* GeH2·NH3·H2O in P21, monoclinic: r²SCAN+rVV10 calculated E_g 3.25 eV
* TaNi3 in Pmmn, orthorhombic: DFT (r2SCAN) heat of formation -0.34 eV/atom
* RuCu4Al7 in R-3m, rhombohedral: DFT (r2SCAN) density ρ 5.24 g/cm³, formation energy with respect to competing phases 37 meV per atom, cohesive energy per atom 4.24 eV/atom, density of states at the Fermi level 0.25 per eV per atom
* NaBiTi2O6 in Amm2, orthorhombic: DFT (r2SCAN) net magnetic moment μ 0.00 μB/atom
* Bi4Re2O13 in Pc: DFT (r2SCAN) high-frequency dielectric constant 4.16
* CsAgO2 in Cmcm, orthorhombic: hybrid DFT (HSE06) calculated smallest direct band-gap energy E_g,dir 3.05 eV
* Bi3TeBr7 in P3m1, trigonal: HSE06+D3 heat of formation -0.67 eV/atom
* MgRh2Al in Fm-3m, cubic: phonons alone in PBEsol, at 300 K electronic mean free path ℓ at room temperature 39.6 nm
* Hg3Ge3Si5O17 in P1, triclinic: DFT (r2SCAN) heat of formation -2.19 eV/atom
* CaGeP2 in I-42d, tetragonal: hybrid DFT (HSE06) calculated smallest direct band-gap energy E_g,dir 2.32 eV
* PdZr2Se4 in Pm, monoclinic: r²SCAN, averaged at 300 K mean hole effective mass m_h* 0.55 mₑ
* CaGeN2 in Pna21, orthorhombic: DFT (r2SCAN) net magnetic moment μ 0.00 μB/atom
* W2TcAlSi5 in I4mm: DFT (r2SCAN) heat of formation -0.42 eV/atom
* Na2WO4 in C2/c: DFT (r2SCAN) mean atomic volume 12.5 Å³/atom; vs expt.: Na2WO4 (Fd-3m): volume = 13.59 Å³/atom (298 K, diffraction)
* K2Na(BF4)3 in P212121: HSE06, on the structure from r²SCAN+rVV10 optical dielectric constant ε_∞ calculated with HSE06 1.65
* RuOsSi2 in P21: DFT (r2SCAN) ε(0) 40.1